Calculated properties

LaYCu2O6 [R32, rhombohedral] by PBEsol => highest Γ-point phonon frequency of the simulation cell 600.1 cm-1
CaSn2Se2S [Amm2, orthorhombic] by PBEsol => average distance between Se and its 6 nearest neighbours 2.951 angstrom
LiYAuAl [F-43m] by WC (remark: doubtful: the gap is so narrow that the bands may be inverted) => electron band mass 0.53 m_0
TlScF6 [R-3, rhombohedral], P = 5 GPa by HSE06 => computed smallest direct gap 6.379 eV
CaAuGe [P6_3/mmc, hexagonal] by GAM (remark: doubtful: it relaxed to a cell whose proportions differ from the given one's by over 8%) => cell volume per atom 23.0 A^3/atom [observed: CaAuGe (Pnma): volume = 20.76 Å³/atom (diffraction)]
Rh4Pt [I4/m, tetragonal] by PBEsol => incompressibility 295 GPa
Sr3Sc2O6 [I4/mmm] by PBEsol => softest optical mode frequency at q = 0 (negative if unstable) 63.41 cm-1, average high-frequency dielectric constant 4.104, long-wavelength refractive index n_∞ averaged over polarisation directions 2.026, birefringence Δn (n_e − n_o) -0.013
δ-AuSn, -2.4% biaxial strain parallel to (0001) by vdW-DF => computed VBM–CBM gap 0.00 eV [observed: unstrained AuSn (B8_1, P63/mmc): band gap = 0 eV (a metal, no gap)]
Na2PbCdCl6 [R3, rhombohedral], under uniaxial strain of +1.5% in the [1-100] direction by evGW0@PBEsol => computed smallest direct gap 5.833 eV
HfAg [Pmma, orthorhombic] by PBEsol => incompressibility 126 GPa
Ba2NiCu [R3m, rhombohedral] by PBEsol => ΔH_f -0.01 eV/atom
Li4Cl3Br [Pm-3m], +2.4% biaxial strain in the (001) plane, other dimensions held by PET-OMat-S (machine-learned potential) => energy relative to the unstrained structure 4.018 meV atom⁻¹, avg. in-plane stress (+ = tension) 1.396 GPa
TiWZn4 [F-43m, cubic] by r2SCAN => density 9.778 g/cm3, mean nearest-neighbour distance 2.593 angstrom, lattice parameter along the a axis 6.945 angstrom, mean distance between the tungsten site and the 16 closest atoms 2.911 angstrom
ordered W0.5Mo0.5O3 [R3m, rhombohedral], P = 6 GPa by HSE06 => softest optical mode frequency at q = 0 (negative if unstable) -90.42 cm-1
CrB-type ScSi [Cmcm], at 5 GPa by LDA => cell volume per atom 16.5 A^3/atom
K2CdZrO4 [I-4, tetragonal] by HSE06 (remark: doubtful: it relaxed to a cell whose proportions differ from the given one's by over 8%) => softest optical mode frequency at q = 0 (negative if unstable) 85.74 cm-1
HgAlSF [P3m1, trigonal] by PET-MAD-S 1.6+D3(BJ) (machine-learned potential) => Hill shear modulus 7.73 GPa, isotropic Young's modulus in the Voigt–Reuss–Hill (VRH) scheme 20.51 GPa, elastic stiffness c11 64.44 GPa, elastic stiffness c12 19.70 GPa, elastic stiffness c13 4.63 GPa, elastic stiffness c33 21.59 GPa
RbMgCsF4 [I4mm, tetragonal] by SevenNet-l3i5 (machine-learned potential) => softest optical mode frequency at q = 0 (negative if unstable) 66.74 cm-1
Fe3PbSb2 [P-6m2, hexagonal] by r²SCAN+rVV10 => density of states within about 0.2 eV of the Fermi energy 0.470 states/eV per atom, near-E_F spin polarization -29.18 %, largest atomic spin magnetic moment 2.861 μ_B
NbPt [Pmma] by PBEsol+DMFT => computed VBM–CBM gap 0.00 eV [observed: NbPt (phase not stated): band gap = 0 eV (a metal, no gap)]
TaFeNi2 [I4/mmm, tetragonal] by r²SCAN+rVV10 => total magnetic moment per atom 0.57 μ_B/atom
Mo2Ru [P4/mmm, tetragonal] by HSE06 => computed VBM–CBM gap 0.00 eV
ZnSiN2 [I-42d], +2% biaxial strain in the (110) plane by r2SCAN => out-of-plane strain normal to (110) -1.133 %
Pd [Fm-3m], -1.5% biaxial strain in the (111) plane by optB86b-vdW => density of states within about 0.2 eV of the Fermi energy 2.167 states/eV per atom, avg. Fermi velocity v_F 2.970 10⁵ m/s, direction-averaged ω_p 7.482 eV, Drude ħω_p (ab-plane component) 7.710 eV, Drude plasma energy ħω_p along the c axis 7.004 eV, mean ρ_0 × λ over crystal directions 4.133 10⁻¹⁶ Ω m² [observed: unstrained Pd (Fm-3m): plasma energy = 5.5 eV, plasma energy = 6.5 eV (crystalline, Drude fit), plasma energy = 5.67 eV (from infrared Drude fit, optical)]
Ta5Pb [Cmmm] by HSE06 => computed VBM–CBM gap 0.00 eV
TiTa5Pt2 [P-4m2, tetragonal] by MACE-MPA-0 (machine-learned potential) (remark: without LO-TO splitting) => highest phonon wavenumber at q = 0 (without LO–TO splitting) 198 cm-1
Ba8SbP3 [Amm2] by PET-MAD-S 1.6 (machine-learned potential) (remark: doubtful: the cell and its end members may not have kept one structure) => energy of mixing ΔE_mix (reference states: Ba2Sb and Ba2P, both in space group I4/mmm) 15.95 meV atom⁻¹
WVS2Se2 [P3m1, trigonal] by rVV10 => total magnetic moment per atom 0.15 μ_B/atom
In4AsPBi2 [I-4], +1.5% biaxial strain in the (001) plane by PET-MAD-S 1.6 (machine-learned potential) => energy relative to the unstrained structure 2.650 meV atom⁻¹, avg. in-plane stress (+ = tension) 0.866 GPa
Cd2OTe [I-42d, tetragonal] by rMGGAC => computed VBM–CBM gap 0.60 eV
FeCu2Ga4 [I4/mmm, tetragonal], constrained to the FeCu2Al4 lattice by r2SCAN => near-E_F spin polarization -26.38 %, largest atomic spin magnetic moment 1.786 μ_B
InAl3N3As [Pm, monoclinic], P = 4 GPa by r2SCAN => softest optical mode frequency at q = 0 (negative if unstable) 83.01 cm-1